Calculated properties

crystal  space group  case  method  remark  result  measured
BaTiS3 (barium titanium sulfide)  Pnma, orthorhombic  (021) surface  r²SCAN  perhaps lowered by a distortion  surface energy per unit area 0.40 J/m^2  -
Ti3ZnC2  P63/mmc  -  GGA-PBEsol  -  average volume per atom 12.3 A^3/atom  -
Th2Se3 (thorium sesquiselenide)  Pnma, orthorhombic  -  r²SCAN  -  formation energy -1.95 eV atom⁻¹  formation enthalpy = -936 kJ/mol (298 K, static bomb calorimetry)
La6NiAl4SiO18  I4/mmm, tetragonal  -  HSE  -  formation energy -3.28 eV atom⁻¹  -
Sn2VO5  C2/c, monoclinic  -  r2SCAN+U+rVV10  -  average volume per atom 12.4 A^3/atom  -
Zn3MoO6  P-42_1m, tetragonal  -  r²SCAN  -  net magnetization 0.00 Bohr magnetons per atom  -
InRuO3  C2/c, monoclinic  -  r²SCAN  -  calculated minimum direct band gap 0.14 eV  -
ScTiFeCo3GaAl  R3m, rhombohedral  -  r²SCAN  -  shear modulus of elasticity 85 GPa; E-modulus 211 GPa  -
Ti4CoC4  P4/nmm, tetragonal  -  GGA-PBEsol  -  bulk modulus K 247 GPa  -
Ba3SrCu2Se4  P1, triclinic  -  r²SCAN  -  ρ_calc 5.15 g/cm^3; formation energy with respect to competing phases 68 meV per atom; E_coh 4.42 eV atom⁻¹; electronic density of states at the Fermi level N(EF) 0.06 per eV per atom  -
BaAu  Fm-3m  -  r²SCAN  -  net magnetization 0.00 Bohr magnetons per atom  -
chalcopyrite BeCN2  I-42d, tetragonal  -  diffusion Monte Carlo on cohesion (with LDA's fixed nodes, against r2SCAN)  -  DMC correction to the cohesive energy -0.08 eV atom⁻¹  -
TiMnSi  Pnma, orthorhombic  treated as non-magnetic  r²SCAN  -  average volume per atom 13.2 A^3/atom  -
Ti4CoPd11  Amm2, orthorhombic  -  GGA-PBEsol  -  ρ_calc 10.38 g/cm^3; formation energy with respect to competing phases 23 meV per atom; electronic density of states at the Fermi level N(EF) 0.29 per eV per atom  -
Co2Be  I4/mmm, tetragonal  (100) surface  r²SCAN  -  vacuum work function 4.29 eV  -
YScZrO5  P2_1/c, monoclinic  -  r²SCAN  -  ρ_calc 5.03 g/cm^3; formation energy with respect to competing phases 33 meV per atom; E_coh 7.31 eV atom⁻¹  -
GaZr2MoN5  P1  no spin  r²SCAN  -  ρ_calc 6.28 g/cm^3; E_coh 6.05 eV atom⁻¹  -
Hf2W3Mo2Zn  P4/mmm, tetragonal  -  r²SCAN  -  ρ_calc 14.30 g/cm^3; formation energy with respect to competing phases 57 meV per atom; E_coh 6.26 eV atom⁻¹; electronic density of states at the Fermi level N(EF) 0.47 per eV per atom  -
chalcopyrite BeGeN2  -  -  HSE  -  calculated bandgap 4.46 eV  BeGeN2 (Pmc21): band gap = 4.9 eV (powder, diffuse reflectance)
L10-ordered MnGa  -  (101) surface  r²SCAN  -  vacuum work function 4.54 eV  -
MoSbO4  I41md  -  HSE  -  mean altermagnetic spin-splitting energy calculated with the HSE06 hybrid functional 0.071 eV  -
Hf2Si3Bi2  Pm, monoclinic  -  r2SCAN+rVV10  -  ρ_calc 9.54 g/cm^3; formation energy with respect to competing phases 80 meV per atom; E_coh 5.13 eV atom⁻¹; electronic density of states at the Fermi level N(EF) 0.33 per eV per atom  -
Ge3SiTe5  P2_1/c, monoclinic  -  r2SCAN+rVV10  -  ρ_calc 5.45 g/cm^3; formation energy with respect to competing phases 7 meV per atom; E_coh 3.35 eV atom⁻¹; electronic density of states at the Fermi level N(EF) 0.03 per eV per atom  -
CaNiN  P42/mmc  double counting: following, kelvin: 600  r2SCAN+DMFT at 600 K, paramagnetic  -  DMFT-calculated electronic gap of the paramagnet 0.0 eV  -